B3LYP run on CrGe2 in P6222, no. 180 finished: calculated band gap E_g = 1.34 eV
hybrid DFT (HSE06) run on ZrAuAl in P63/mmc, no. 194, +3% uniaxial strain along [11-20] (remark: without LO-TO splitting) finished: highest phonon wavenumber at q = 0 (without LO–TO splitting) = 324 cm^-1
DFT (LDA) run on CsKH2I4 in I422, at 1.5 GPa finished: lowest optical phonon frequency at Γ (imaginary shown as negative) = 10.52 cm^-1
DFT (r2SCAN) run on HfPt2Ga in P63/mmc, no. 194, +1.5% biaxial strain in the (11-20) plane finished: a-axis lattice constant = 4.304 Å, lattice parameter c = 8.735 Å, calculated density = 15.36 g/cm^3, average nearest-neighbor distance = 2.637 Å, d_min(Hf–first shell) = 2.831 Å, longest Hf–neighbour distance in the first coordination sphere = 3.338 Å
r²SCAN0 run on Sn4S2SeTe in P4mm, no. 99 (remark: doubtful) finished: calculated minimum direct band gap = 0.938 eV
r²SCAN+D4 run on Se2O in C2, no. 5 (remark: doubtful: it relaxed to a cell whose proportions differ from the given one's by over 8%) finished: volume per atom = 20.1 A^3/atom
HSE06+D3(BJ) run on ZrOHI in R-3m, no. 166, at 2 GPa (remark: without LO-TO splitting) finished: highest phonon wavenumber at q = 0 (without LO–TO splitting) = 1355 cm^-1
DFT (r2SCAN) run on CoCuIn3 in P3m1, no. 156, +2% biaxial strain in the (11-20) plane finished: a-axis lattice constant = 4.477 Å, lattice parameter c = 5.431 Å, calculated density = 8.384 g/cm^3, average nearest-neighbor distance = 2.649 Å, d_min(Cu–first shell) = 2.682 Å, longest Cu–neighbour distance in the first coordination sphere = 3.050 Å
DFT (PBEsol) run on LiHfIrSi in F-43m, no. 216 finished: static dielectric constant κ = 26.5
DFT (LDA) run on MgV2Ga4 in I4/mmm finished: volume per atom = 14.9 A^3/atom
DFT (PBEsol) run on CdMoF6 in R-3, no. 148, on the lattice of ZnMoF6 finished: lowest optical phonon frequency at Γ (imaginary shown as negative) = 113.6 cm^-1
LAK run on CrMn2Ni in P4/mmm, no. 123 (remark: doubtful: it includes the strain energy of another functional's geometry) finished: ΔE_f = 0.36 eV atom⁻¹
DFT (PBEsol) run on Cu2ZnSnS4 in I-4, no. 82 finished: volume per atom = 19.4 A^3/atom [experimental value: volume = 20.02 Å³/atom (293 K, diffraction)]
SevenNet-0+D3(BJ) (machine-learned potential) run on MgGa2Se3Te in P1, no. 1, -0.75% uniaxial strain along [010] finished: E(ε) − E(0) = 0.125 meV/atom, uniaxial stress σ (positive in tension) = -0.203 GPa
r²SCAN+rVV10 run on ZrMoTe4 in Pmmn, no. 59 finished: volume per atom = 27.9 A^3/atom
PET-OMAD-S (machine-learned potential) run on RbInS2 in I4/mcm, no. 140 finished: C44 = 10.22 GPa, Poisson's ratio (Hill) = 0.251, v_L (polycrystal) = 3.225 km/s, transverse wave speed c_T in a polycrystalline solid = 1.858 km/s, θ_D^el = 205.6 K
optB88-vdW run on CdHg3SeTe3 in R3m, no. 160 (remark: doubtful: it includes the strain energy of another functional's geometry) finished: ΔE_f = -0.16 eV atom⁻¹
r²SCAN+D3(BJ) run on NbWSSe3 in P3m1, no. 156, at 2 GPa finished: a-axis lattice constant = 3.316 Å, lattice parameter c = 12.47 Å, calculated density = 7.631 g/cm^3, average nearest-neighbor distance = 2.513 Å, d_min(S–first shell) = 2.426 Å, longest S–neighbour distance in the first coordination sphere = 2.426 Å
hybrid DFT (HSE06) run on TaRuCo in P63/mmc, no. 194, at 6 GPa finished: lowest optical phonon frequency at Γ (imaginary shown as negative) = 100.8 cm^-1
TM run on ScAlN2 in Pmc21, no. 26, +1.5% uniaxial strain along [010] finished: volume per atom = 11.9 A^3/atom
LDA (VWN) run on zeta′-Au5Sn, at 10 GPa finished: density of states within about 0.2 eV of the Fermi energy = 0.265 states/eV per atom
PET-MAD-S 1.6 (machine-learned potential) run on Cd2Zn3O5 in Cm, +2.4% uniaxial strain along [100], other dimensions held finished: E(ε) − E(0) = 4.846 meV/atom, uniaxial stress σ (positive in tension) = 4.812 GPa
r²SCAN+D3(BJ) run on InAl2Se3 in C2/m, no. 12, on the lattice of InAl2Te3 finished: average nearest-neighbor distance = 2.513 Å, average distance from the Se site to its 3 nearest neighbors = 2.596 Å
GW (G₀W₀@PBEsol) run on AgHS in Aem2, no. 39, +1.5% biaxial strain in the (100) plane finished: calculated band gap E_g = 3.14 eV
hybrid DFT (HSE06) run on GaIn3As4 in P-3m1, no. 164, +1.5% shear strain between [1-100] and [0001] finished: calculated band gap E_g = 0.00 eV [experimental value: unstrained In0.75Ga0.25As (alloy, F-43m): band gap = 0.57 eV (12 K, band-to-band photoluminescence peak)]
DFT (r2SCAN) run on MgAuAl4 in C2/m finished: lowest optical phonon frequency at Γ (imaginary shown as negative) = 63.17 cm^-1
hybrid DFT (HSE06) run on PbBeZn2S4 in P3m1, no. 156 finished: calculated band gap E_g = 1.39 eV
DFT (r2SCAN) run on SrAcAlO4 in I4mm, no. 107 (remark: without LO-TO splitting) finished: highest phonon wavenumber at q = 0 (without LO–TO splitting) = 614 cm^-1
PET-OMAD-S (machine-learned potential) run on MgAs2 in I4122 finished: G_Hill = 14.56 GPa, E_Hill = 38.68 GPa, C11 = 41.75 GPa, C12 = 33.37 GPa, C13 = 30.78 GPa, C33 = 71.82 GPa
optB88-vdW run on Sc2Pt2BiSb in P-4m2, no. 115 (remark: doubtful: it includes the strain energy of another functional's geometry) finished: formation energy referenced to the F-43m phases of ScPtSb and ScPtBi = 2.170 meV/atom
N12 run on Pt7Au in Fm-3m, no. 225 finished: bulk modulus B = 248 GPa
PET-OMAD-S (machine-learned potential) run on Nb2AsP in Pmc21, no. 26 finished: G_Hill = 71.37 GPa, E_Hill = 183.7 GPa, Poisson's ratio (Hill) = 0.287, v_L (polycrystal) = 5.739 km/s, transverse wave speed c_T in a polycrystalline solid = 3.137 km/s, θ_D^el = 407.5 K